DFT results

| Compound | Symmetry | System | Functional | Result | expt. |
|---|---|---|---|---|---|
| Na2FeH4 | Fmmm | spins parallel | DFT (PBEsol) | density of states within about 0.4 eV of the Fermi level 0.393 states/eV per atom; spin polarisation near the Fermi level -69.56 %; largest spin moment on one atom 0.844 μB | - |
| Ta3Cr3C2N4 | P3m1 | - | r2SCAN meta-GGA | density of states within about 0.4 eV of the Fermi level 0.363 states/eV per atom; spin polarisation near the Fermi level 26.65 %; largest spin moment on one atom 2.645 μB | - |
| Heusler NbRu₂Al | - | - | DFT-LDA | density of states within about 0.4 eV of the Fermi level 0.129 states/eV per atom | - |
| Ca₄Mn₄P₄CN₃ | I4mm | - | DFT (PBEsol) | density of states within about 0.4 eV of the Fermi level 0.435 states/eV per atom; spin polarisation near the Fermi level -7.63 %; shear modulus (Hill average) 69.97 GPa; Young's modulus (Hill average) 177.7 GPa; elastic constant C11 232.6 GPa; elastic constant C12 56.34 GPa | - |
| Pb₃Au₂Zn₂P₄ | P-3m1 | +2.4% [11-20]/[0001] shear strain | r2SCAN meta-GGA | density of states within about 0.4 eV of the Fermi level 0.179 states/eV per atom; energy relative to the unstrained cell 1.186 meV/atom; shear stress 0.724 GPa | - |
| HfCuGa | Pnma | lattice fixed to that of HfCuSi | r2SCAN meta-GGA | density of states within about 0.4 eV of the Fermi level 0.494 states/eV per atom | - |
| 4Hc-TaSe2 | P63mc | - | rev-vdW-DF2+SOC | density of states within about 0.4 eV of the Fermi level 0.660 states/eV per atom | - |
| Sc3As2Te | P63/mmc | - | revTPSS | density of states within about 0.4 eV of the Fermi level 0.303 states/eV per atom | - |
| Fe3Pt12Al | P4/mmm | +2.25% biaxial strain in the (001) plane | r2SCAN meta-GGA | density of states within about 0.4 eV of the Fermi level 0.673 states/eV per atom; spin polarisation near the Fermi level -3.85 %; largest spin moment on one atom 3.566 μB | - |
| Ta₂TiSiC₄ | P3m1 | P3m1-ordered, unlike-pair fraction 20% | HSE06 hybrid DFT | density of states within about 0.4 eV of the Fermi level 0.210 states/eV per atom | - |
| AuRuNiSi₃ | Pm | - | rev-vdW-DF2 | density of states within about 0.4 eV of the Fermi level 0.330 states/eV per atom | - |
| Hf₇AlC₂N₂ | Pmm2 | external pressure of 8 GPa | r2SCAN meta-GGA | density of states within about 0.4 eV of the Fermi level 0.436 states/eV per atom | - |
| Mn₂FePd₉ | P-3m1 | lattice fixed to that of Mn₂FeNi₉ | DFT (PBEsol) | density of states within about 0.4 eV of the Fermi level 0.863 states/eV per atom; spin polarisation near the Fermi level 18.82 %; largest spin moment on one atom 3.217 μB | - |
| AlB2-type CrB2 | P6/mmm | - | DFT (PBEsol) | density of states within about 0.4 eV of the Fermi level 0.679 states/eV per atom; largest spin moment on one atom 1.136 μB | ordered moment 0.5 μB (for Cr, in a cycloidal order, by neutron scattering, on a very thin sample) |
| Ag₉Al₅Zn | R3 | - | BLYP | density of states within about 0.4 eV of the Fermi level 0.294 states/eV per atom | - |
| Mg₄La₂AuAg | Amm2 | +3.6% (010) biaxial strain | HSE06 hybrid DFT | density of states within about 0.4 eV of the Fermi level 0.555 states/eV per atom | - |
| Mg₄TeSeS₁₀ | P-1 | - | SCAN | density of states within about 0.4 eV of the Fermi level 0.237 states/eV per atom | - |
| TaAg₂Al₂Ge | I4/mmm | lattice fixed to that of TaNi₂Al₂Ge | r2SCAN meta-GGA | density of states within about 0.4 eV of the Fermi level 0.436 states/eV per atom | - |
| CoPd2 | Cmcm | spins up-down-up-down | HSE06 hybrid DFT | density of states within about 0.4 eV of the Fermi level 0.293 states/eV per atom; largest spin moment on one atom 2.557 μB | - |
| PdNi7Si8 | Cm | -1% biaxial strain in the (010) plane | r2SCAN meta-GGA | density of states within about 0.4 eV of the Fermi level 0.267 states/eV per atom; energy relative to the unstrained cell 1.867 meV/atom; mean in-plane stress, positive in tension -1.939 GPa | - |
| NbCu2 | Cmcm | on the lattice of VCu2 | mBEEF | density of states within about 0.4 eV of the Fermi level 0.581 states/eV per atom | - |
| KRbLiHgF₆ | I-4m2 | - | r2SCAN meta-GGA | density of states within about 0.4 eV of the Fermi level 0.456 states/eV per atom | - |
| Nb₂PtAl₃ | P6₃/mmc | lattice fixed to that of Nb₂NiAl₃ | r2SCAN-L | density of states within about 0.4 eV of the Fermi level 0.392 states/eV per atom | - |
| MgMoSe₄ | P2/c | - | DFT (PBEsol) | density of states within about 0.4 eV of the Fermi level 0.467 states/eV per atom | - |